Computed values

| formula | symmetry | case | method | volume [Å³/atom] | expt. |
|---|---|---|---|---|---|
| monoclinic InAl<sub>5</sub>Sb<sub>6</sub> | Cm, no. 8 | - | SevenNet-0 (machine-learned potential) | 31.2 | - |
| tetragonal CsRbFCl | P4/mmm, no. 123 | - | PET-MAD-S 1.6 (machine-learned potential) | 34.3 | - |
| Hf2ZrTiS2Se6 | Cm | -0.75% biaxial strain in the (100) plane | rev-vdW-DF2 | 23.2 | - |
| Sc3CoC4 | Immm | - | DFT (LDA) | 10.5 | volume = 11.11 Å³/atom (293 K, diffraction) |
| half-Heusler TiPtGe | F-43m, no. 216 | - | DFT-r2SCAN | 17.5 | - |
| Cu3Ni3In2Sb2 | Pmm2 | -3.6% biaxial strain in the (001) plane | DFT-PBEsol | 15.4 | - |
| TaMoS2Te2 | P-6m2 | +1.6% uniaxial strain along [0001] | vdW-DF-cx | 21.8 | - |
| orthorhombic ZrTa<sub>2</sub>Si<sub>6</sub> | C222, no. 21 | - | SevenNet-l3i5 (machine-learned potential) | 15.3 | - |
| monoclinic HfTiO<sub>4</sub> (hafnium titanate) | Pc, no. 7 | - | DFT-PBEsol | 10.7 | - |
| monoclinic aluminium niobate | - | - | DFT-PBEsol | 11.7 | - |
| cubic RuW<sub>7</sub> | Im-3m, no. 229 | -1.6% [111] uniaxial strain | CHGNet 0.3.0 (machine-learned potential) | 15.9 | - |
| tetragonal Cs<sub>2</sub>BaV<sub>4</sub>O<sub>12</sub> | P4/mmm, no. 123 | - | PBE+U | 20.7 | - |
| tetragonal NaAgSe | P4/nmm, no. 129 | - | MACE-MPA-0 (machine-learned potential) | 22.3 | - |
| orthorhombic HfTi<sub>3</sub>O<sub>8</sub> | Cmmm, no. 65 | biaxial ε<sub>∥</sub> = +1%, (001) plane | GFN1-xTB (tight binding) | 9.8 | - |
| TaNbN2 | P-3m1 | -1.2% biaxial strain in the (0001) plane | PET-OMAD-S (machine-learned potential) | 10.3 | - |
| 2H-WSSe | - | - | PBE+D3(BJ) | 18.5 | - |
| tetragonal CdHgO<sub>2</sub> | P4/mmm, no. 123 | biaxial ε<sub>∥</sub> = +0.8%, (001) plane | MACE-MPA-0 (machine-learned potential) | 14.5 | unstrained CdHgO2 (C2/m): volume = 15.04 Å³/atom (diffraction) |
| hexagonal SrZrO<sub>3</sub> (strontium zirconium oxide) | P6<sub>3</sub>/mmc, no. 194 | - | DFT-r2SCAN | 14.8 | SrZrO3 (Pnma): volume = 13.79 Å³/atom (diffraction) |
| AuCuSb2 | P-3m1 | - | revPBE+D3(BJ) | 20.7 | - |
| hexagonal Zr<sub>2</sub>Fe<sub>3</sub>Ge | P6<sub>3</sub>/mmc, no. 194 | biaxial ε<sub>∥</sub> = -1.2%, (0001) plane | DFT (LDA) | 13.6 | - |
| tetragonal InGa<sub>2</sub>Sb<sub>3</sub> | I-4m2, no. 119 | biaxial ε<sub>∥</sub> = +1.2%, (100) plane | PET-OMAD-S+D3(BJ) (machine-learned potential) | 29.8 | - |
| monoclinic GeHf<sub>5</sub>N<sub>8</sub> | Pm, no. 6 | - | DFT-PBE | 15.6 | - |
| NiTiCl6 | R3 | +1.5% biaxial strain in the (0001) plane | rev-vdW-DF2 | 22.6 | - |
| cubic Si<sub>7</sub>Ge | P-43m, no. 215 | biaxial ε<sub>∥</sub> = -1.2%, (001) plane | DFT-PBEsol | 20.1 | - |
| L12 FeNi<sub>3</sub> | Pm-3m, no. 221 | - | EAM (force field) | 10.4 | volume = 11.14 Å³/atom (diffraction) |
| hexagonal TiSiO<sub>4</sub> (titanium orthosilicate) | P-6m2, no. 187 | +3% [1-100] uniaxial strain | DFT-PBE | 21.1 | - |
| tetragonal Ni<sub>6</sub>TlAlN<sub>2</sub> | P4/mmm, no. 123 | biaxial ε<sub>∥</sub> = +2.25%, (001) plane | DFT-PBE | 11.6 | - |
| Ti | Im-3m | - | DFT-PBE | 17.2 | volume = 17.68 Å³/atom (298 K, diffraction) |
| monoclinic TaPtSe<sub>4</sub> | P2/m, no. 10 | at 3 GPa | vdW-DF | 23.4 | - |
| SnGe3 | R3m | - | DFT-PBEsol | 25.8 | - |
| hexagonal SrGa<sub>2</sub> (strontium digallide) | P6/mmm, no. 191 | - | DFT-PBE | 26.3 | - |
| triclinic Li<sub>2</sub>W<sub>2</sub>O<sub>7</sub> (lithium ditungstate) | P-1, no. 2 | biaxial ε<sub>∥</sub> = +2%, (001) plane | DFT-PBEsol | 12.6 | unstrained Li2W2O7 (P-1): volume = 12.26 Å³/atom (diffraction) |